Computed values

zinc blende beryllium selenide, +1.2% biaxial strain parallel to (111) by DFT (PBEsol) -> mean atomic volume 17.1 Å^3/atom
In3AgSr2 (space group #8) by DFT-LDA -> near-Fermi-level density of states (DOS, window half-width ≈ 0.2 eV) 0.519 states/eV per atom
Ag4C2SO5 (space group #6) by HSEsol -> calculated E_gap 1.74 eV
RhPd3 (space group I4/mmm), on the lattice of RhCu3 by DFT (PBEsol) -> electron-phonon resistivity at 300 K 6.9 uOhm cm
indium orthoniobate (space group #65) by DFT-LDA -> mean atomic volume 12.0 Å^3/atom; vs measured: InNbO4 (P2/c): volume = 11.96 Å³/atom (diffraction)
β-elemental tin (space group #141), uniaxial strain ε = -1.2% along [100] by HSE12s -> near-Fermi-level density of states (DOS, window half-width ≈ 0.2 eV) 0.403 states/eV per atom, average band velocity magnitude at E_F 14.53 10⁵ m/s, uniaxial normal stress (compression negative) -0.645 GPa
cubic boron monoarsenide, uniaxial strain ε = +1% along [001] by WC -> mean atomic volume 13.7 Å^3/atom; vs measured: unstrained BAs (F-43m): volume = 13.63 Å³/atom (diffraction)
Fe4LaCa3C4 (space group #107), -1.5% biaxial strain parallel to (100) by DFT (r2SCAN) -> mean atomic volume 15.8 Å^3/atom
Ta3LiO8 (space group #8) by DFT (PBEsol) -> ΔH_f -2.77 eV/atom
VSnAsO6 (space group #149) by HISS (remark: not the ground state) -> largest atomic spin magnetic moment 1.635 μ_B
SrGaN (space group P4/nmm) by hybrid DFT (HSE06) -> near-Fermi-level density of states (DOS, window half-width ≈ 0.2 eV) 0.146 states/eV per atom
Ba4SeS2Te (space group #47), under uniaxial strain of +1.5% in the [001] direction, other dimensions fixed by N12 -> calculated E_g (direct) 1.863 eV
In3ScO6 (space group #31) by DSH+SOC -> calculated E_gap 3.66 eV
GaAsO3 (space group #160) by DFT (PBEsol) -> low-frequency dielectric constant 10.1
HfSnO3 (space group #160), -3% biaxial strain parallel to (0001) by LAK -> strain energy E_s 27.12 meV per atom, mean in-plane stress σ_∥ (positive = tensile) -9.839 GPa
wurtzite SiGe (space group P63mc) by DFT (r2SCAN) (remark: without LO-TO splitting) -> maximum zone-center phonon frequency (no LO-TO splitting) 413 cm⁻¹; vs measured: Si0.5Ge0.5 (diamond-type random alloy, Fd-3m): highest zone-centre phonon = 490 cm⁻¹ (film, 300 K, Raman scattering)